DFT results

With MACE-MPA-0 (machine-learned potential), we obtain for NbWPt6 (P4/mmm) an energy of formation of -0.28 eV/atom.

With HSE06, we obtain for UAuC2 (P4/nmm) (remark: doubtful) an energy of formation of 0.18 eV/atom.

Calculations on AsGaCl6 (R-3) with optB88-vdW (remark: doubtful: it includes the strain energy of another functional's geometry) yield an energy of formation of -0.97 eV/atom.

Calculations on AgCd2InSe4 (I-42m) with LDA yield an energy of formation of -0.44 eV/atom.

With PBEsol, we obtain for SiGe3C (Imm2) an energy of formation of 0.36 eV/atom.

Calculations on Mn2Ir (Fd-3m) with RPA@PBEsol (remark: doubtful: it includes the strain energy of another functional's geometry) yield an energy of formation of -0.01 eV/atom.

With PBEsol, we obtain for CoNi (Pm-3m) an energy of formation of 0.17 eV/atom.

Calculations on Cs2LiTiCl6 (P-3m1) with SevenNet-0 (machine-learned potential) yield an energy of formation of -1.94 eV/atom.

Calculations on CaZrP2O8 (C2/m) with rSCAN (remark: doubtful: it includes the strain energy of another functional's geometry) yield an energy of formation of -3.09 eV/atom.

Calculations on AuCuCl6 (R-3) with PBEsol yield an energy of formation of -0.28 eV/atom.

With MS-PBEl, we obtain for FeCo2Ga (P4/mmm) (remark: doubtful: it includes the strain energy of another functional's geometry) an energy of formation of -0.30 eV/atom. In experiments on FeCo2Ga (Fm-3m), the formation enthalpy is -103.2 kJ/mol (powder, 298 K, high-temperature direct synthesis calorimetry).

With r2SCAN-L, we obtain for Sb4Se2S3 (C2/c) (remark: doubtful: it includes the strain energy of another functional's geometry) an energy of formation of -0.18 eV/atom.

With r2SCAN, we obtain for CrFeNi6 (P4/mmm) (remark: doubtful: it includes the strain energy of another functional's geometry) an energy of formation of -0.03 eV/atom.

With rSCAN, we obtain for BaSrPb4O6 (Amm2) (remark: doubtful: it includes the strain energy of another functional's geometry) an energy of formation of -1.83 eV/atom.

With r2SCAN, we obtain for CoPtNi3Al5 (I4mm) an energy of formation of -0.71 eV/atom.

With r2SCAN, we obtain for Co8Pt (I4/mmm) (remark: doubtful: it includes the strain energy of another functional's geometry) an energy of formation of -0.03 eV/atom.